First-principles data

According to r2SCAN+rVV10, Cl8Cs3Hg2K (space group P-3m1, trigonal) has a calculated smallest valence-to-conduction band separation at the same k-point of 3.57 eV and a calculated E_gap with SO coupling of 3.52 eV.

According to DFT (r2SCAN), Ba2O8OsU (space group P-1, triclinic) has a calculated smallest valence-to-conduction band separation at the same k-point of 0.65 eV and a calculated E_gap with SO coupling of 0.63 eV.

At the DFT (r2SCAN) level, Ba2O6TaYb (space group I4/m, tetragonal) shows a calculated smallest valence-to-conduction band separation at the same k-point of 1.05 eV and a calculated E_gap with SO coupling of 0.68 eV.

According to hybrid DFT (HSE06), Br2SSr2 (space group P-3m1, trigonal) has a calculated smallest valence-to-conduction band separation at the same k-point of 5.00 eV and a calculated E_gap with SO coupling of 4.49 eV.

According to hybrid DFT (HSE06), Na2Sb2Se6Zr (space group C2/m, monoclinic) has a calculated smallest valence-to-conduction band separation at the same k-point of 1.72 eV, a calculated E_gap with SO coupling of 1.54 eV and a calculated SOC-corrected minimum direct gap of 1.66 eV.

According to hybrid DFT (HSE06), I8Na6Sn (space group Fm-3m, cubic) has a calculated smallest valence-to-conduction band separation at the same k-point of 3.58 eV, a calculated E_gap with SO coupling of 3.26 eV and a calculated SOC-corrected minimum direct gap of 3.46 eV.

At the r2SCAN+rVV10 level, Cl6Fr2GaK (space group Fm-3m, cubic) shows a calculated smallest valence-to-conduction band separation at the same k-point of 4.01 eV, a calculated E_gap with SO coupling of 3.98 eV and a calculated SOC-corrected minimum direct gap of 3.98 eV.

According to r2SCAN+rVV10, Br8PaRb2Tl (space group P2/m, monoclinic) has a calculated smallest valence-to-conduction band separation at the same k-point of 0.61 eV and a calculated E_gap with SO coupling of 0.46 eV.

At the DFT (r2SCAN) level, Rb3AcU2O9 (space group P-3m1) shows a calculated smallest valence-to-conduction band separation at the same k-point of 2.11 eV and a calculated E_gap with SO coupling of 1.48 eV.

At the hybrid DFT (HSE06) level, LaSeF (space group P-6m2) shows a calculated smallest valence-to-conduction band separation at the same k-point of 2.16 eV, a calculated E_gap with SO coupling of 2.01 eV and a calculated SOC-corrected minimum direct gap of 2.01 eV. In the lab, LaSeF (P4/nmm) shows a band gap of 2.3 eV (powder, diffuse reflectance) and a band gap of 2.2 eV.

According to hybrid DFT (HSE06), CsLi2BiI6 (space group R-3) has a calculated smallest valence-to-conduction band separation at the same k-point of 3.78 eV, a calculated E_gap with SO coupling of 2.52 eV and a calculated SOC-corrected minimum direct gap of 2.62 eV.

At the DFT (r2SCAN) level, CN2O2V2 (space group P-3m1, trigonal) shows a calculated smallest valence-to-conduction band separation at the same k-point of 1.33 eV.